According to optB88-vdW, ScTi2B6 (No. 191) has an atomic volume of 9.0 Å³ per atom.

At the GGA-PBEsol level, BaPt2Li4 (No. 139) shows an atomic volume of 17.0 Å³ per atom.

At the SCAN level, KAgO2 (C2/m) shows an atomic volume of 16.1 Å³ per atom.

At the GGA-PBEsol level, Ti2NiPt (No. 99) shows an atomic volume of 14.4 Å³ per atom.

According to LDA, Cd4ZnTe5 (I-4m2) has an atomic volume of 31.9 Å³ per atom.

According to GGA-PBEsol, ZnCl2 (I-42d) (remark: doubtful) has an atomic volume of 25.9 Å³ per atom. When ZnCl2 (P21/c) is measured, the volume is 25.33 Å³/atom (diffraction).

At the GGA-PBEsol level, Ag2Te (P212121) shows an atomic volume of 22.0 Å³ per atom. Experimentally, Ag2Te (P21/c) has a volume of 22.61 Å³/atom (diffraction).

According to GGA-PBEsol, CaAg2SiSe3S (No. 1) (remark: doubtful: it relaxed to a cell whose proportions differ from the given one's by over 8%) has an atomic volume of 22.7 Å³ per atom.

At the r²SCAN level, Sr4Bi2O (No. 107) shows an atomic volume of 31.8 Å³ per atom.

According to SOGGA11, zinc-blende magnesium selenide ((001) in-plane biaxial strain of +1.6%) (remark: doubtful: the cells may be in different spin or electronic states, so their differences needn't come from the stated change) has an atomic volume of 28.3 Å³ per atom.

At the r2SCAN-L level, VGa (No. 65) shows an atomic volume of 13.8 Å³ per atom.

At the r²SCAN level, LiMgSc2Pt2 (No. 2) shows an atomic volume of 17.8 Å³ per atom.

At the EAM (force field) level, ordered Mo0.25W0.75 (No. 71) shows an atomic volume of 15.9 Å³ per atom.

According to LDA, LaSO3Cl (No. 11) has an atomic volume of 21.7 Å³ per atom.

At the GGA-PBEsol level, Mg2Ag6B (No. 225) shows an atomic volume of 16.3 Å³ per atom.

At the GGA-PBEsol level, Ti4AlC2As (No. 187) shows an atomic volume of 13.3 Å³ per atom.